formula  symmetry  system  functional  average volume per atom [Å³/atom]  measured
LaAuO2 (lanthanum gold oxide)  #166  -  OFR2  19.0  -
GaS (gallium sulfide)  #166  -  r2SCAN+D3(BJ)  21.5  GaS (P63/mmc): volume = 21.57 Å³/atom (diffraction)
Mo2Ru4AgAl  R-3m  -3.6% uniaxial strain along [0001]  PET-OMat-S (machine-learned potential)  14.5  -
BaSrCu3O5  Amm2  -1% biaxial strain in the (001) plane  AM05  13.8  -